{"compound": "CaWO4", "space_group": "I41/a", "method": "DFT-LDA", "average volume per atom [Å3/atom]": 12.2, "experiment": "volume = 13.04 Å³/atom (298 K, diffraction)"}
{"compound": "Co3AgC", "space_group": "Pm-3m, #221", "method": "GGA-PBEsol", "calculated energy gap [eV]": 0.00}